First-principles data

Cd$_{2}$ThZr$_{5}$ (P4/mmm) | r2SCAN+rVV10 | volume: 22.9 Å³ per atom
Cs$_{3}$NiO$_{5}$Si (P2$_{1}$) | r2SCAN+U | volume: 20.8 Å³ per atom
O$_{5}$P$_{2}$ (R$\bar{3}$m) | r2SCAN+rVV10 | volume: 11.1 Å³ per atom [lab value: O5P2 (Pnma): volume 11.69 Å³/atom (diffraction)]
AuGd$_{4}$NO$_{4}$ (P$\bar{3}$m1) | r²SCAN | volume: 16.8 Å³ per atom
Ge$_{2}$I$_{2}$Se (R$\bar{3}$m) | r2SCAN+rVV10 | volume: 29.6 Å³ per atom
AuRbTe (Cmcm) | PBE | volume: 41.5 Å³ per atom [lab value: AuRbTe (P63/mmc): volume 32.81 Å³/atom (diffraction)]
CuPa (Pm$\bar{3}$m) | r²SCAN | volume: 19.4 Å³ per atom
Co$_{3}$LiNiS$_{4}$ (P$\bar{4}$2m) | r²SCAN | volume: 17.0 Å³ per atom
CeN$_{3}$Th (R$\bar{3}$m) | r²SCAN | volume: 15.8 Å³ per atom
Cr2GeS4 (Ima2) | r²SCAN | volume: 18.7 Å³ per atom
B$_{2}$CdO$_{4}$ (I$\bar{4}$) | r²SCAN | volume: 9.3 Å³ per atom
BaIPSr (R$\bar{3}$m) | r²SCAN | volume: 37.7 Å³ per atom
SiBrCl2 (C2/m) | r2SCAN+D4 | volume: 31.0 Å³ per atom
As$_{3}$Mg$_{8}$Se$_{7}$Zr$_{2}$ (R3m) | LDA | volume: 19.6 Å³ per atom
Fe2(OH)3Cl (R-3) | r²SCAN | volume: 11.2 Å³ per atom [lab value: Fe2(OH)3Cl (Pnma): volume 11.50 Å³/atom (293 K, diffraction)]
LiSr2ReO6 (I4/m) | PBE | volume: 12.6 Å³ per atom
AgF$_{3}$K (R$\bar{3}$c) | r²SCAN | volume: 15.8 Å³ per atom [lab value: AgF3K (Cmmm): volume 16.10 Å³/atom (diffraction)]
Be$_{2}$Pd$_{2}$S$_{5}$Zn (I$\bar{4}$m2) | r²SCAN | volume: 17.2 Å³ per atom
Cs2HgTe2 (Pbam) | PBE | volume: 51.5 Å³ per atom
Mg2AlSbN4 (Pc) | r2SCAN+rVV10 | volume: 12.5 Å³ per atom
Li2MgAl (F-43m) | HSE06 | volume: 18.2 Å³ per atom
CuLiTe$_{4}$Y$_{2}$ (Pmc2$_{1}$) | r²SCAN | volume: 29.7 Å³ per atom
Ga$_{4}$MnPt (P4$_{2}$/mmc) | r²SCAN | volume: 17.0 Å³ per atom
CaAs (P-62m) | HSEsol | volume: 25.8 Å³ per atom [lab value: volume 26.39 Å³/atom (diffraction)]
CrLi$_{4}$Mn$_{3}$O$_{8}$ (C2/m) | r2SCAN+U | volume: 9.1 Å³ per atom
CdZn2Se3 (Cmc21) | r2SCAN+rVV10 | volume: 24.2 Å³ per atom
(C4H8S2)(Br2) (P-1) | r2SCAN+D4 | volume: 12.8 Å³ per atom
Na$_{2}$O$_{3}$Sn (C2/m) | r²SCAN | volume: 12.0 Å³ per atom
As$_{2}$HfK$_{2}$ (Ibam) | r2SCAN+rVV10 | volume: 33.0 Å³ per atom
Co$_{2}$F$_{10}$Mn$_{3}$ (C2) | r2SCAN+U | volume: 12.4 Å³ per atom
CaLa2Ni2 (R-3m) | r²SCAN | volume: 29.9 Å³ per atom
Cr$_{5}$CsS$_{4}$Te$_{4}$ (C2/m) | PBE | volume: 23.4 Å³ per atom